Simulation summary

Crystal & Space group & System & measured & Method & Remark & Result \\
\hline
AsC$_2$Hf$_4$Sb & P$\bar{6}$m2, hexagonal & Ti-for-Hf substitution (TiHf) (site 1 of 2), 1 in 16 & - & DFT-r2SCAN & - & density of states within about 0.4 eV of the Fermi level 0.412 states/eV per atom \\
BaNb$_7$O$_9$ & P4/mmm, tetragonal & Bi-for-Nb substitution (BiNb) (site 3 of 3), 1 in 14 & - & r2SCAN+SOC & - & density of states within about 0.4 eV of the Fermi level 0.255 states/eV per atom \\
2H-silver nickelate & P6$_3$/mmc, hexagonal & - & AgNiO2 (2H hexagonal, charge-ordered sqrt3 x sqrt3 cell, P6322): ordered moment 1.522 μB (for Ni, 4 K, neutron powder diffraction) & r2SCAN+rVV10 & doubtful: the cell's symmetry or starting geometry may have kept it from a lower structure & density of states within about 0.4 eV of the Fermi level 0.397 states/eV per atom; largest spin moment on one atom 1.002 μB \\
Ag$_9$SrZn$_3$ & P$\bar{1}$, triclinic & neutral missing Ag atom (VAg) (14-fold site), 26-atom cell & - & DFT-HSE06 & - & density of states within about 0.4 eV of the Fermi level 0.290 states/eV per atom \\
GaNbPt$_6$ & P4/mmm, tetragonal & neutral Pt antisite on the Ga site (PtGa), 32-atom cell & - & MS-B86bl & - & density of states within about 0.4 eV of the Fermi level 0.541 states/eV per atom \\
Ge$_3$Si$_5$Sn$_8$ & Pm, monoclinic & - & - & vdW-DF2 & - & density of states within about 0.4 eV of the Fermi level 0.107 states/eV per atom \\
Al$_4$LaSc & C2/m, monoclinic & neutral Sc antisite on the La site (ScLa), 36-atom cell & - & DFT-r2SCAN & - & density of states within about 0.4 eV of the Fermi level 0.542 states/eV per atom \\
AuO$_2$Pd & P6$_3$/mmc, hexagonal & neutral Pd antisite on the Au site (PdAu), 32-atom cell & - & DFT-r2SCAN & - & density of states within about 0.4 eV of the Fermi level 0.556 states/eV per atom \\
A15 Cr3Ru & Pm-3n & - & - & optB88-vdW & - & density of states within about 0.4 eV of the Fermi level 1.343 states/eV per atom \\
Al$_4$Ir$_3$NiY$_2$ & P$\bar{4}$m2, tetragonal & neutral Ni self-interstitial ($\mathrm{Ni_{i}}$), 30-atom cell & - & DFT (LDA) & - & density of states within about 0.4 eV of the Fermi level 0.545 states/eV per atom \\
Co2Pt3NiAu2 & P-1 & - & - & DFT-HSE06 & - & density of states within about 0.4 eV of the Fermi level 0.306 states/eV per atom; spin polarisation near the Fermi level -19.55 %; largest spin moment on one atom 2.287 μB \\
Cu3Au-type InNi$_3$ & - & Cd-for-In substitution (CdIn), 1 in 8 & - & r2SCAN-L & - & density of states within about 0.4 eV of the Fermi level 0.908 states/eV per atom; spin polarisation near the Fermi level -39.87 %; net spin moment of the cell 6.704 μB; largest spin moment on one atom 0.321 μB \\
AsCu$_3$S$_4$ & P$\bar{4}$3m, cubic & neutral Cl in an interstitial position ($\mathrm{Cl_{i}}$), 32-atom cell & - & DFT-PBEsol & - & density of states within about 0.4 eV of the Fermi level 0.348 states/eV per atom \\
AlFe$_2$Ge & Pm$\bar{3}$m, cubic & Pb-for-Ge substitution (PbGe) (site 1 of 2), 1 in 8 & - & r2SCAN+rVV10 & doubtful: the cells may be in different spin or electronic states, so their differences needn't come from the stated change & density of states within about 0.4 eV of the Fermi level 0.965 states/eV per atom \\
MnFe2Sn & R-3m & - & - & DFT-r2SCAN & - & density of states within about 0.4 eV of the Fermi level 0.881 states/eV per atom; spin polarisation near the Fermi level -38.73 %; largest spin moment on one atom 3.547 μB \\
CoCuNi$_{14}$ & Amm2, orthorhombic & - & - & BEEF-vdW & - & density of states within about 0.4 eV of the Fermi level 1.439 states/eV per atom; spin polarisation near the Fermi level -68.39 %; largest spin moment on one atom 1.724 μB \\
Hf$_2$Pd & Fd$\bar{3}$m, cubic & - & - & DFT-HSE06 & - & density of states within about 0.4 eV of the Fermi level 0.526 states/eV per atom \\
Au$_2$HfPd & Pmmn, orthorhombic & neutral missing Au atom (VAu), 32-atom cell & - & DFT-HSE06 & - & density of states within about 0.4 eV of the Fermi level 0.343 states/eV per atom \\
Ag$_9$AuSn$_4$ & P1, triclinic & far pair & - & DFT-r2SCAN & - & density of states within about 0.4 eV of the Fermi level 0.296 states/eV per atom; interaction energy of the pair (negative for attraction) 0.000 eV \\
TiCo2NiSi5 & P3m1 & Mn substituting for Ti, 1 in 4 & - & DFT (LDA) & - & density of states within about 0.4 eV of the Fermi level 0.381 states/eV per atom; spin polarisation near the Fermi level 0.90 %; net spin moment of the cell 0.439 μB; largest spin moment on one atom 0.585 μB \\
La$_3$Sb & Pm$\bar{3}$m, cubic & Si-for-Sb substitution (SiSb), 1 in 8 & - & DFT-r2SCAN & - & density of states within about 0.4 eV of the Fermi level 1.123 states/eV per atom \\
FeMn$_2$Ni$_8$Pd & Amm2, orthorhombic & neutral missing Ni atom (VNi) (site 4 of 5), 24-atom cell & - & HSE12 & doubtful: the cells may be in different spin or electronic states, so their differences needn't come from the stated change & density of states within about 0.4 eV of the Fermi level 0.209 states/eV per atom; spin polarisation near the Fermi level -13.14 %; net spin moment of the cell 36.38 μB; largest spin moment on one atom 4.129 μB \\
Ge$_2$Mo$_2$Ru$_3$Si$_3$ & P2/m, monoclinic & neutral missing Ge atom (VGe), 30-atom cell & - & DFT-r2SCAN & - & density of states within about 0.4 eV of the Fermi level 0.486 states/eV per atom \\
CrGe$_{11}$Ni$_{24}$ & P$\bar{6}$2m, hexagonal & - & - & DFT-PBEsol & - & density of states within about 0.4 eV of the Fermi level 0.655 states/eV per atom; spin polarisation near the Fermi level 12.16 %; largest spin moment on one atom 2.302 μB \\